{"compound": "C6O10N10F2(110)", "space_group": "P21/c, no. 14", "method": "r²SCAN+rVV10", "surface energy σ [J m⁻²]": 0.2}
{"compound": "TaS3", "space_group": "C2/m, no. 12", "measured": "volume 19.46 Å³/atom (293 K, diffraction)", "method": "DFT-r2SCAN", "cell volume per atom [Å^3/atom]": 21}
{"compound": "TeSe2", "space_group": "R-3m", "system": "(0001) surface", "method": "r²SCAN+D4", "E_vac − E_VBM [eV]": 5.7}
{"compound": "Nb5Si3(102)", "space_group": "I4/mcm, no. 140", "method": "DFT-r2SCAN", "surface energy σ [J m⁻²]": 2.5}
{"compound": "Hf2Se3S3", "space_group": "Pm, no. 6", "method": "G0W0 with spin-orbit coupling", "theoretical bandgap energy [eV]": 1.6}
{"compound": "CaCr4C4", "space_group": "I4/m, no. 87", "method": "revTPSS", "magnetic moment [μB/atom]": 0.2}
{"compound": "ZrIrAl5", "space_group": "P4/mmm, no. 123", "method": "DFT-r2SCAN", "ρ [g/cc]": 5.86, "formation energy ΔE_cp relative to the most competing phases [meV atom⁻¹]": 21, "cohesive energy (E_coh) [eV atom⁻¹]": 5.09, "density of states at the Fermi energy [per eV per atom]": 0.31}
{"compound": "Zn2As2O7", "space_group": "C2/c", "method": "r²SCAN+rVV10", "theoretical bandgap energy [eV]": 2.8}